First-principles data

Q: What does DFT (PBEsol) give for Co10Rh5Ni in Pm?
A: The density is 10.44 g/cm³, the mean distance to the nearest neighbour is 2.465 Å, the lattice constant a is 4.395 Å, the lattice constant b is 5.145 Å, the lattice constant c is 8.180 Å and the β of the conventional cell is 90.01 °.

Q: What does PET-OMAD-S+D3(BJ) (machine-learned potential) give for trigonal LiGaS₂ in P3̄m1 ((0001)-plane biaxial strain: +1.5%)?
A: The volume is 15.9 Å³ per atom.
Experimentally, unstrained LiGaS2 (Pna21) has a volume of 19.90 Å³/atom (diffraction).

Task: estimate the r2SCAN meta-GGA result for t-HfO₂ ((110)-plane biaxial strain: +2%) (remark: without LO-TO splitting).
Answer: top optical phonon 673 cm⁻¹
In the lab, unstrained HfO2 (monoclinic, P21/c) shows a highest zone-centre phonon of 774 cm⁻¹ (highest Raman-active mode, Raman spectroscopy).

Q: What does SCAN give for hexagonal MoZr₅N₆ in P6̄m2?
A: The density of states within about 0.4 eV of the Fermi level is 0.408 states/eV per atom.

Task: estimate the rev-vdW-DF2 result for wurtzite InN in P63mc (remark: doubtful).
Answer: elastic constant C44 44.08 GPa, Poisson's ratio (Hill average) 0.320, Vickers hardness (empirical estimate) 7.631 GPa, longitudinal speed of sound in a polycrystal 5.372 km/s, transverse speed of sound in a polycrystal 2.763 km/s and elastic Debye temperature 364.4 K
Experimentally, InN (P63mc) has a Vickers hardness of 11.2 GPa and a Debye temperature of 660 K (wurtzite, calorimetric, calorimetry). Experimentally, InN (P63mc) has a C44 of 55 GPa (film, grazing-incidence inelastic x-ray scattering).

Task: estimate the DFT (PBE) result for orthorhombic ordered Hf₀.₇₅Ti₀.₂₅B in Cmmm (under an applied pressure of 12 GPa).
Answer: theoretical band gap 0.00 eV

Task: estimate the DFT-LDA result for orthorhombic RuNbO₄ in Cmmm.
Answer: longest distance from Ru to its first shell of neighbours 1.987 Å

Q: What does r2SCAN meta-GGA give for orthorhombic NaLaPb₂O₆ in Amm2 (remark: doubtful)?
A: The density of states within about 0.2 eV of the Fermi level is 0.025 states/eV per atom.